DFT results

Q: What does r2SCAN with independent particles and HSE06's gap, at long wavelengths give for orthorhombic KP4N7 in Pnma (gap: HSE06, wavelength: 589, thickness: 500)?
A: The static refractive index in the independent-particle approximation is 1.93 and the zero-frequency birefringence at the independent-particle level is 0.038.

Task: estimate the r2SCAN+rVV10 result for orthorhombic AgInOCl2 in Pmmn.
Answer: atomic volume 20.2 A^3/atom

Q: What does DD-RSH-CAM with spin-orbit coupling give for rock salt AgI?
A: The calculated band gap E_g is 2.17 eV.
In the lab, AgI (P63mc) shows a band gap of 2.8 eV.

Q: What does r2SCAN+rVV10 give for Cu3Cl4 in I-42m?
A: The atomic volume is 20.3 A^3/atom.

Q: What does DFT (PBE) give for tetragonal Gd2Pd2Pb in P4/mbm?
A: The maximum local moment m_max is 6.94 μ_B, the magnetic polarization J is 0.00 T, the magnitude of the spin polarisation of the Fermi-level density of states is 0.0 % and the energy of the lowest non-ferromagnetic order relative to the ferromagnetic state is -8 meV per magnetic atom.

Q: What does r2SCAN meta-GGA give for triclinic LiWS2 in P-1 (treated as non-magnetic)?
A: The atomic volume is 15.6 A^3/atom.

Q: What does r2SCAN+U give for Ba4CoRe2O12 in R-3m?
A: The atomic volume is 13.8 A^3/atom.

Q: What does r2SCAN meta-GGA give for NbMnP in P-62m?
A: The magnetisation μ₀M with spins free to rotate is 0.00 T and the stabilisation of the most favourable collinear or non-collinear magnetic structure with respect to FM is 223 meV per magnetic atom.